| crystal | space group | case | theory | remark | highest Γ-point phonon frequency [cm-1] | lab value |
|---|---|---|---|---|---|---|
| BaY3Pd | Pm-3m | - | PET-OMat-S (machine-learned potential) | without LO-TO splitting | 188 | - |
| In2Ga2AsP3 | R3m | at 2 GPa | SOGGA | without LO-TO splitting | 480 | - |
| Ca2Zn3Si | #166 | - | MACE-MPA-0 (machine-learned potential) | without LO-TO splitting | 223 | - |
| HfZrSe3Te | #156 | - | rVV10 | without LO-TO splitting | 238 | - |
| Li2Cu | I4/mmm | on the lattice of Ag2Cu | HSE12s | without LO-TO splitting | 317 | - |
| Ti6InSi | P-6m2 | - | DFT-HSE06 | without LO-TO splitting | 299 | - |
| Sc6PtAl2 | #189 | - | DFT-r2SCAN | without LO-TO splitting | 267 | - |
| chalcopyrite copper gallium diselenide | - | +1% biaxial strain parallel to (100) | optB88-vdW | without LO-TO splitting | 231 | unstrained CuGaSe2 (I-42d): highest zone-centre phonon = 257 cm⁻¹ (polarised infrared reflectivity) |
| GaO | Imm2 | +1% uniaxial strain along [010] | DFT-r2SCAN | without LO-TO splitting | 646 | - |
| ordered AlSb0.75As0.25 | #166 | - | DFT (LDA) | without LO-TO splitting | 281 | - |
| Sn3ZnO4 | Amm2 | -2% biaxial strain in the (001) plane | rVV10 | without LO-TO splitting | 510 | - |
| GaAsS4 | #82 | 3 GPa | DFT-PBEsol | without LO-TO splitting | 404 | - |
| Heusler HfPd2Sn | Fm-3m | - | DFT-r2SCAN | without LO-TO splitting | 144 | - |
| Nb2RuNi | #123 | - | DFT-r2SCAN | without LO-TO splitting | 256 | - |
| rhodium (Rh) | #166 | - | GFN1-xTB (tight binding) | without LO-TO splitting | 177 | - |
| Pb2SnCl6 | R-3m | - | r²SCAN+rVV10 | without LO-TO splitting | 199 | - |
| hexagonal barium iodide | - | - | DFT-r2SCAN | without LO-TO splitting | 104 | - |
| Sr4GeTeI2 | #10 | -3% uniaxial strain parallel to [100] | DFT-PBEsol | without LO-TO splitting | 165 | - |
| TaAu5 | C2/m | at 6 GPa | EAM (force field) | doubtful: it relaxed to a cell whose proportions differ from the given one's by over 8%; without LO-TO splitting | 138 | - |
| Pt3Ag2Cu | #164 | - | DFT-PBEsol | without LO-TO splitting | 242 | - |
| ditantalum silicide (Ta2Si) | #140 | +2.4% equibiaxial strain in (110), other strain components zero | PET-OMAD-S (machine-learned potential) | without LO-TO splitting | 368 | - |
| FeBiTe | #14 | - | PBE0 | doubtful: the cells may differ in a second way, such as a distortion that only some of them made, so their differences needn't come from the stated change; without LO-TO splitting | 301 | - |
| Sc3GeSe2 | #71 | -1.5% uniaxial strain parallel to [100] | DFT-HSE06 | without LO-TO splitting | 269 | - |
| HfZr2N | #5 | - | DFT-r2SCAN | without LO-TO splitting | 506 | - |